Simulation summary

1. monoclinic As3LiNa2S6 [P2/m]: PBE calculated energy band gap 0.00 eV
2. Ag2CuBi [Pmm2]: PBE+SOC calculated energy band gap 0.00 eV
3. rhombohedral ClGePYb [R3m], (0001) biaxial strain, ε = +0.8%: rev-vdW-DF2 (remark: 4f levels left out) calculated energy band gap 1.10 eV
4. hexagonal B5InN6 [P-62m]: PBE+D3(BJ) calculated energy band gap 3.10 eV
5. cubic NiPtSi [F-43m], at 15 GPa: LDA calculated energy band gap 0.00 eV [measured: NiPtSi (P-62m) at ambient pressure: band gap = 0 eV (metallic, no gap)]
6. MoS2, 2D sheet, biaxial strain ε∥ = +1.2%: HSE06@PBE calculated energy band gap 1.95 eV
7. Nb5Ge3 [I4/mcm], +1% biaxial strain in the (001) plane: r2SCAN calculated energy band gap 0.00 eV [measured: unstrained Nb5Ge3 (I4/mcm): band gap = 0 eV (a metal, no gap)]
8. Cs2AuCuO2 [C2/m]: GW (G0W0 from PBE) calculated energy band gap 1.85 eV
9. tetragonal ordered Ga0.5Al0.5P0.25As0.75 [P-4m2], +1% (001) biaxial strain, out-of-plane dimension fixed: HSE06@PBE calculated energy band gap 1.87 eV
10. cubic ordered CdSe0.75S0.25 [P-43m]: PBE calculated energy band gap 0.72 eV
11. trigonal CNb2 [P-3m1]: PBEsol calculated energy band gap 0.00 eV [measured: NbC0.5 (alloy, orthorhombic): band gap = 0 eV (a metal, no gap)]
12. rhombohedral ordered In0.75Al0.25P0.25As0.75 [R3m], (0001) biaxial strain, ε = +1.5%: r2SCAN+D4 calculated energy band gap 0.87 eV